First-principles data

LaFe$_{2}$Si (R$\bar{3}$m, #166) by HISS (remark: doubtful) → G$_{Hill}$ 25.41 GPa, modulus of elasticity (Hill average) 68.57 GPa, elastic tensor component C$_{11}$ 161.1 GPa, elastic tensor component C$_{12}$ 62.81 GPa, elastic tensor component C$_{13}$ 32.38 GPa, elastic tensor component C$_{33}$ 120.4 GPa
NdRuAsO (P4/nmm, #129) by DFT (PBEsol) → ρ 8.417 g/cm³, average nearest-neighbor distance 2.356 Å, lattice parameter a 4.038 Å, length of lattice vector c 8.136 Å, average of the 4 shortest interatomic distances from the Nd site 2.305 Å [lab value: a = 4.079 Å]
SrCa$_{2}$Te$_{3}$ (Immm, #71) by r2SCAN meta-GGA → computed band gap 2.02 eV
In$_{2}$AuAg (Fm$\bar{3}$m, #225) by DFT (PBEsol) → heat of formation -0.03 eV/atom